Calculated properties

Formula & Symmetry & System & lab value & Method & Remark & Average volume per atom [A^3/atom] \\
\hline
hcp Cu & P63/mmc & - & Cu (Fm-3m): volume = 11.79 Å³/atom (293 K, diffraction) & DFT-r2SCAN & - & 11.5 \\
TaLi5Zn4 & P4/mmm, no. 123 & - & - & MACE-MPA-0 (machine-learned potential) & - & 15.6 \\
Y5N & R-3m, no. 166 & -2.25% strain applied along the [1-100] axis & - & PET-OMAD-S (machine-learned potential) & - & 25.1 \\
Ag3SO4F & P-43m & -1.2% biaxial strain in the (001) plane & - & SevenNet-0 (machine-learned potential) & - & 14.7 \\
CoMn7 & Fm-3m, no. 225 & - & - & SevenNet-0 (machine-learned potential) & not the ground state & 10.9 \\
AuSbO2 & R-3m, no. 166 & -1% isotropic strain within the (0001) plane & - & DFT-r2SCAN & - & 17.0 \\
Mg2AgAlS4 & Fmm2, no. 42 & - & - & SOGGA11 & - & 22.6 \\
ZrNbPd12Sb2 & I4/mmm, no. 139 & +1.6% strain applied along the [100] axis & - & DFT-r2SCAN & - & 16.0 \\